Tl2Al2SeTe3 (P3m1) was studied in rVV10 (remark: without LO-TO splitting), where its highest zone-center phonon frequency equals 328 cm⁻¹.

ScPd2Ag intermetallic (P4/mmm) (using the ScPd2Cu cell parameters) was studied in DFT-PBEsol (remark: without LO-TO splitting), where its highest zone-center phonon frequency equals 260 cm⁻¹.

V2Te (vanadium telluride) (I4/mmm) was studied in AM05 (remark: without LO-TO splitting), where its highest zone-center phonon frequency equals 260 cm⁻¹.

Within DFT-r2SCAN, ZrTa2C (Cmmm) (remark: without LO-TO splitting) is found to have a highest zone-center phonon frequency of 736 cm⁻¹.

Within DFT-PBEsol, La3CoSn intermetallic (Pm-3m) ((111) plane strained biaxially by +1.6%, remaining dimensions unchanged) (remark: without LO-TO splitting) is found to have a highest zone-center phonon frequency of 125 cm⁻¹.

TiMoSi3C5 (P3m1) (+2% (0001) biaxial strain) was studied in DFT-PBEsol (remark: without LO-TO splitting), where its highest zone-center phonon frequency equals 793 cm⁻¹.

Within PET-OMat-S (machine-learned potential), SrCoF6 (R-3m) (remark: without LO-TO splitting) is found to have a highest zone-center phonon frequency of 581 cm⁻¹.

Within DFT-r2SCAN, CaAg3Ga2 intermetallic (Cmmm) (+1% (001) biaxial strain) (remark: without LO-TO splitting) is found to have a highest zone-center phonon frequency of 214 cm⁻¹.

CaMgSn intermetallic (P63mc) was studied in DFT-PBEsol (remark: without LO-TO splitting), where its highest zone-center phonon frequency equals 259 cm⁻¹.

In the lab, unstrained CdGa2Te4 (I-4) shows a highest zone-centre phonon of 234 cm⁻¹ (Raman scattering). CdGa2Te4 (cadmium gallium telluride) (R-3m) (using the MgGa2Te4 cell parameters) was studied in rVV10 (remark: without LO-TO splitting), where its highest zone-center phonon frequency equals 227 cm⁻¹.

Within DFT-r2SCAN, NaIn3As2Te2 (P-4m2) (remark: without LO-TO splitting) is found to have a highest zone-center phonon frequency of 220 cm⁻¹.

AuSi (gold silicide) (Pnma) (using the AuAl cell parameters) was studied in DFT-PBEsol (remark: without LO-TO splitting), where its highest zone-center phonon frequency equals 291 cm⁻¹.

SrNiF6 (R-3m) (at 4 GPa) was studied in DFT-r2SCAN (remark: without LO-TO splitting), where its highest zone-center phonon frequency equals 656 cm⁻¹.

Within vdW-DF3-opt2, AuAg3 intermetallic (I4/mmm) (-3% (001) biaxial strain) (remark: without LO-TO splitting) is found to have a highest zone-center phonon frequency of 165 cm⁻¹.

Mg5SeTe4 (I-4m2) (-2% (001) biaxial strain) was studied in DFT-r2SCAN (remark: without LO-TO splitting), where its highest zone-center phonon frequency equals 306 cm⁻¹.

SrMgCu2Zn2 intermetallic (P-3m1) (using the SrMgAu2Zn2 cell parameters) was studied in DFT-HSE06 (remark: without LO-TO splitting), where its highest zone-center phonon frequency equals 212 cm⁻¹.

Within DFT-r2SCAN, Zr2Fe intermetallic (Cmcm) (remark: doubtful; without LO-TO splitting) is found to have a highest zone-center phonon frequency of 205 cm⁻¹.

In experiments on MoSe2 (bilayer, P63/mmc), the highest zone-centre phonon is 354 cm⁻¹ (few layers, 2 layers, 4 K, near-resonant Raman). Within CHGNet 0.3.0+D3(BJ) (machine-learned potential), 3R-MoSe2 (R3m) (remark: without LO-TO splitting) is found to have a highest zone-center phonon frequency of 307 cm⁻¹.

Within r2SCAN+D3(BJ), Se2O (C2) (remark: doubtful: it relaxed to a cell whose proportions differ from the given one's by over 8%; without LO-TO splitting) is found to have a highest zone-center phonon frequency of 491 cm⁻¹.

PdAuAgIn2 (P3m1) was studied in DFT-HSE06 (remark: without LO-TO splitting), where its highest zone-center phonon frequency equals 186 cm⁻¹.

As measured, VO2 (low-temperature phase, P21/c) has a highest zone-centre phonon of 710 cm⁻¹ (infrared-active, E perpendicular to a_m, infrared spectroscopy). Within MACE-MPA-0 (machine-learned potential), paramontroseite vanadium(IV) oxide (remark: doubtful: it relaxed to a cell whose proportions differ from the given one's by over 8%; without LO-TO splitting) is found to have a highest zone-center phonon frequency of 696 cm⁻¹.

Y3RhZn2 intermetallic (P4/mmm) was studied in DFT-r2SCAN (remark: without LO-TO splitting), where its highest zone-center phonon frequency equals 188 cm⁻¹.

LuFCl2 (C2/c) (pressure: 8 GPa) was studied in DFT-PBEsol (remark: without LO-TO splitting), where its highest zone-center phonon frequency equals 539 cm⁻¹.

VTa2N3 (vanadium tantalum nitride) (R32) was studied in HSE12 (remark: without LO-TO splitting), where its highest zone-center phonon frequency equals 662 cm⁻¹.

MgCd3Te4 (magnesium cadmium telluride) (C2/m) was studied in PET-OMat-S (machine-learned potential) (remark: doubtful: the cells may differ in a second way, such as a distortion that only some of them made, so their differences needn't come from the stated change; without LO-TO splitting), where its highest zone-center phonon frequency equals 212 cm⁻¹.

Within DFT-PBEsol, TaNi intermetallic (P21/m) (remark: without LO-TO splitting) is found to have a highest zone-center phonon frequency of 240 cm⁻¹.

In2Sn intermetallic (C2/m) was studied in PET-MAD-S 1.6 (machine-learned potential) (remark: without LO-TO splitting), where its highest zone-center phonon frequency equals 115 cm⁻¹.

Si3C2 (Cm) was studied in MEAM (force field) (remark: doubtful: it relaxed to a cell whose proportions differ from the given one's by over 8%; without LO-TO splitting), where its highest zone-center phonon frequency equals 1204 cm⁻¹.

LaInSi (P63/mmc) was studied in DFT-r2SCAN (remark: without LO-TO splitting), where its highest zone-center phonon frequency equals 313 cm⁻¹.

Within DFT-HSE06, TaRhCoZn intermetallic (I-4m2) (pressure: 5 GPa) (remark: without LO-TO splitting) is found to have a highest zone-center phonon frequency of 244 cm⁻¹.

B2Al4P5As (P3m1) was studied in PET-OMAD-S (machine-learned potential) (remark: without LO-TO splitting), where its highest zone-center phonon frequency equals 699 cm⁻¹.

Within HSE06+D3, SiF4 (silicon(IV) fluoride) (I-43m) (remark: without LO-TO splitting) is found to have a highest zone-center phonon frequency of 987 cm⁻¹.